DFT results

crystal & space group & system & measured & method & remark & result \\
\hline
rhombohedral C$_{3}$Hf$_{2}$NTi$_{2}$ & R-3m & - & - & PET-OMAD-S (machine-learned potential) & - & lowest q = 0 optical phonon frequency ν$_{opt}$ (minus sign if imaginary) 113.0 1/cm \\
tetragonal Al$_{2}$GaN$_{4}$Sc & P-42m & substitutional lead on the aluminum site, 1 in 8 & - & DFT-PBEsol & - & lattice parameter a 4.575 Å; c-axis lattice parameter 4.612 Å; average distance from the dopant site to its 4 nearest neighbors 2.295 Å; relative change in volume per atom 3.945 % \\
orthorhombic MoN & Amm2 & substitutional tungsten on the molybdenum site, under -3% of biaxial strain in the (10-10) plane, 25% W & - & DFT-PBE & - & density of states N(E) averaged over approximately E$_{F}$ ± 0.4 eV 0.539 states/eV per atom \\
trigonal GaInSeTe & P3m1 & sheet, 3 layers & - & HSE06@PBE & - & theoretical lowest direct bandgap 1.414 eV \\
trigonal S$_{3}$SeZr$_{2}$ & P3m1 & neutral antisite selenium on the sulfur sublattice (site 1 of 3), 24-atom cell, from the pure elements & - & PBE+D3(BJ) & - & E$_{form}$ 0.6 eV \\
MgCr2Se4 & Fd-3m & - & - & DFT-PBE & doubtful: it includes the strain energy of another functional's geometry & formation energy -0.7 eV atom⁻¹ \\
β-Ga2O3 & C2/m & (100) surface, 18.2 Å film & electron affinity = 4 eV (single crystal, (100) face, photoemission spectroscopy) & DFT-r2SCAN & - & electron affinity 4.8 eV \\
monoclinic C$_{5}$Nb$_{2}$Ta$_{3}$ & C2/m & neutral niobium-site vacancy, 30-atom cell, from the pure elements & - & MACE-MPA-0 (machine-learned potential) & - & E$_{form}$ 3.9 eV \\
trigonal C$_{2}$NTa$_{6}$ & P312 & neutral carbon-site vacancy (site 2 of 2), 27-atom cell & - & DFT-PBE & - & density of states N(E) averaged over approximately E$_{F}$ ± 0.4 eV 0.371 states/eV per atom \\
rhombohedral Sb(11-20) surface & R-3m & 8.8 Å film & - & DFT-PBE & doubtful & density of states N(E) averaged over approximately E$_{F}$ ± 0.2 eV 0.195 states/eV per atom \\
rhombohedral InLiO$_{2}$ & R-3m & - & - & MACE-MPA-0 (machine-learned potential) & - & elastic constant C$_{44}$ 29.46 GPa; ν (Hill average) 0.302; longitudinal sound velocity v$_{l}$ (polycrystalline) 5.171 km s⁻¹; polycrystalline transverse sound velocity 2.752 km s⁻¹; θ$_{D}$ from the mean sound velocity 407.8 K \\
tetragonal CdCu$_{2}$GeSe$_{4}$(100) surface & - & 8.6 Å film & - & DFT-PBE & doubtful: it includes the strain energy of another functional's geometry & E$_{surf}$ 0.7 J m⁻² \\
monoclinic GeNi$_{2}$Si(010) surface & P2$_{1}$/m & 3.4 Å film & - & RPBE & - & density of states N(E) averaged over approximately E$_{F}$ ± 0.2 eV 0.646 states/eV per atom \\
H$_{2}$Ti & - & (101) film, about 8 Å thick, with Cl for the outermost H & - & WC & - & work function φ 3.9 eV \\
CuAl2-type FeZr$_{2}$ & - & neutral hydrogen at an interstitial site, 24-atom cell & - & DFT-r2SCAN & - & density of states N(E) averaged over approximately E$_{F}$ ± 0.4 eV 0.953 states/eV per atom \\
α-quartz SiO2 & P3221 & (0001) surface, 5.4 Å film & SiO2 (amorphous): ionisation energy = 9.4 eV & DFT-PBEsol & - & IP 8.3 eV \\